## Ni3TeO6 (R3, No. 146), spins ferromagnetic
DFT-PBE results
remark: doubtful: it includes the strain energy of another functional's geometry
E_f: -0.7 eV/atom
lab value: Ni3TeO6 (R3): formation enthalpy -1265 kJ/mol, or -1.311 eV/atom (powder, 298 K, transpiration vapour pressure)

## Li4ScCo3O8 (R-3m, No. 166)
PBE+U results
cell length a: 5.769 Å
cell parameter along the c axis: 14.46 Å

## MoGeSi (I4mm, No. 107)
DFT-PBE results
V/N: 14 Å³/atom

## Mg3Zn2O5 (R-3m, No. 166)
DFT-PBEsol results
remark: without LO-TO splitting
highest optical phonon frequency at Γ: 643 cm-1

## InAg3O2 (Cmme)
PET-OMat-S (machine-learned potential) results
remark: doubtful: it relaxed to a cell whose proportions differ from the given one's by over 8%
V/N: 20 Å³/atom

## chalcopyrite ZnGeP2 (I-42d), -1% biaxial strain in the (001) plane
PET-MAD-S 1.6 (machine-learned potential) results
strain energy: 1.495 meV per atom
mean in-plane stress (negative in compression): -1.219 GPa

## Ga2NSb (P3m1, No. 156), on the lattice of Ga2NAs
DFT-PBEsol results
remark: doubtful
electronic density of states near the Fermi level (within about 0.2 eV): 0.232 states/eV per atom

## Fe6GaSn (P4/mmm, No. 123), +1.5% shear strain between [100] and [001]
DFT-PBEsol results
magnetic moment: 1.7 μB per atom

## LuScTa2O8 (Cm, No. 8), -1% uniaxial strain along [100]
DFT (r2SCAN) results
theoretical direct gap E_g,dir: 4.514 eV

## YInGaN3 (C2/m, No. 12), at 3 GPa
DFT-PBEsol results
average electron effective mass: 0.12 m_0

## BaSrZr2O6 (Amm2, No. 38), -1.5% biaxial strain in the (001) plane
DFT (r2SCAN) results
theoretical direct gap E_g,dir: 4.068 eV

## CdZn3O4 (P-43m)
DFT-PBEsol results
isotropic shear modulus μ (Hill approximation): 31.28 GPa
Hill Young's modulus E_H: 87.04 GPa
C11: 154.8 GPa
C12: 122.8 GPa
C44: 48.86 GPa

## W4GaS8 (F-43m, No. 216), +1.5% biaxial strain in the (001) plane
PET-OMAD-S (machine-learned potential) results
V/N: 18 Å³/atom

## W3O8 (Cmmm), +1.5% biaxial strain in the (001) plane
AM05 results
V/N: 12 Å³/atom

## M'-YTaO4, +1% biaxial strain in the (100) plane, other dimensions held
AM05 results
theoretical E_g: 4.0 eV
lab value: YTaO4 (P2/c): optical gap 5.1 eV (at an unstated temperature, from absorption and luminescence, on a powder)

## Al2CS (P3m1, No. 156), on the lattice of Ga2CS
PET-OMat-S (machine-learned potential) results
bulk modulus B: 58 GPa

## Cd4Fe2Se3Te3 (Pm, No. 6)
DFT-PBE results
V/N: 30 Å³/atom

## NiMg (Pm-3m, No. 221)
DFT-PBE results
electronic density of states near the Fermi level (within about 0.2 eV): 0.648 states/eV per atom

## TiTa2Si6 (C222, No. 21), -3% uniaxial strain along [010]
DFT-PBE results
longest Si–neighbour distance in the first coordination sphere: 2.818 Å
average transverse strain: 0.440 %

## Zn5S4Se (R3m, No. 160), +1% uniaxial strain along [1-100]
DFT-PBEsol results
theoretical direct gap E_g,dir: 1.515 eV

## GeSSe, 2D form, -1.6% biaxial strain in its plane
RPBE+D3 results
remark: doubtful
VBM depth below vacuum: 5.4 eV

## V4C3Si (P63/mmc, No. 194), on the lattice of Nb4C3Si
DFT-PBEsol results
electronic density of states near the Fermi level (within about 0.4 eV): 0.833 states/eV per atom

## LaCuNCl (R3m)
revPBE results
remark: doubtful
average electron effective mass: 0.61 m_0

## HfTi3S8 (I-42m, No. 121)
PET-OMat-S (machine-learned potential) results
lowest optical phonon frequency at Γ (imaginary shown as negative): -97.26 cm-1

## cubic WC, on the lattice of TaC
r2SCAN+SOC results
bulk modulus B: 285 GPa
lab value: unstrained WC (P-6m2): bulk modulus 383 GPa (ceramic, hot-pressed, 2.8 wt% W2C, about 1% porosity)

## B2 AgLa
DFT-PBEsol results
remark: without LO-TO splitting
highest optical phonon frequency at Γ: 103 cm-1

## HgBr (I4/mmm, No. 139)
r2SCAN+D3(BJ) results
cell length a: 4.643 Å
cell parameter along the c axis: 11.29 Å
ρ: 7.652 g/cm³
average nearest-neighbour interatomic distance: 2.588 Å
shortest Br–neighbor distance in the first coordination shell: 2.588 Å
longest Br–neighbour distance in the first coordination sphere: 2.588 Å
lab value: a = 4.65, c = 11.12 Å (calomel type (D3_1)), density 7.51 g/cm³

## Mo2Sn2S7Se (P3m1, No. 156)
optB88-vdW results
remark: doubtful: it includes the strain energy of another functional's geometry
E_f: -0.5 eV/atom

## ZrGe2SiO8 (Cmm2, No. 35)
DFT (LDA) results
E_f: -2.6 eV/atom

## CrZnSSe (Cm, No. 8)
DFT-PBEsol results
remark: not the ground state
electronic density of states near the Fermi level (within about 0.4 eV): 0.538 states/eV per atom
highest spin moment of any atom: 3.394 μ_B

## BeCdNBr (P3m1, No. 156), at 5 GPa
PW91 results
theoretical E_g: 0.7 eV

## Ga3AlP4 (P3m1, No. 156), +1% uniaxial strain along [0001]
WC results
orientationally averaged effective hole mass (harmonic average): 0.278 m_0